compound & symmetry & case & theory & V/N [Å³/atom] & expt. \\
\hline
rhombohedral Y$_{2}$Ni$_{17}$ & R-3m & - & r2SCAN & 12.2 & - \\
AlN & P4/nmm & - & r2SCAN+rVV10 & 11.7 & AlN (P63mc): volume 10.43 Å³/atom (diffraction) \\
kesterite Cu$_{2}$ZnSiTe$_{4}$ & - & - & r2SCAN & 26.6 & - \\
Pd & Fm-3m & no spin & r2SCAN & 14.9 & Pd (Fm-3m): volume 14.71 Å³/atom (diffraction) \\